When RbAuSe2O8 (C2/m) is measured, the volume is 15.55 Å³/atom (diffraction). PBEsol gives RbAuSe2O8 (P-1) an average volume per atom of 16.7 A^3/atom.
PET-OMat-S (machine-learned potential) gives ordered Mg0.25Cd0.75S (P3m1) a heat of formation of -0.84 eV/atom.
SCAN gives Cu2CdPbS2Se2 (Fmm2) a near-Fermi-level density of states (DOS, window half-width ≈ 0.2 eV) of 0.229 states/eV per atom.
rVV10 predicts that Ga2Te3 (R-3m) (on the lattice of In2Te3) (remark: without LO-TO splitting) has a highest Γ-point phonon frequency of 139 cm⁻¹.
PET-MAD-S 1.6 (machine-learned potential) predicts that LaAuS2 (R-3m) (remark: without LO-TO splitting) has a highest Γ-point phonon frequency of 392 cm⁻¹.
r²SCAN predicts that YBS3 (C2/m) (+1.5% (001) biaxial strain) (remark: without LO-TO splitting) has a highest Γ-point phonon frequency of 666 cm⁻¹.
PET-OMat-S (machine-learned potential) gives Mg2Sn3 (R-3m) (remark: without LO-TO splitting) a highest Γ-point phonon frequency of 235 cm⁻¹.
LDA predicts that Zn4SSe2Te (I-42m) (-3% uniaxial strain along [001]) has a calculated direct band gap of 1.235 eV.
PBEsol predicts that InAl4As2Sb3 (Cm) (remark: doubtful) has an ε(0) of 14.2.
PET-MAD-S 1.6 (machine-learned potential) predicts that ordered AlP0.5As0.5 (P-4m2) (+2.4% axial strain in the [001] direction) has an average volume per atom of 21.9 A^3/atom.
PBEsol gives WRhO4 (Cmmm) a calculated density of 9.009 g/cm^3, an average distance from each atom to its closest neighbor of 1.952 Å, a lattice parameter a of 6.511 Å, a length of lattice vector b of 6.676 Å, a c-axis lattice parameter of 2.974 Å and an average Rh-site bond length (6 nearest neighbors) of 2.010 Å.
WC predicts that Mo2NbIr (P42/mmc) has a near-Fermi-level density of states (DOS, window half-width ≈ 0.2 eV) of 1.226 states/eV per atom.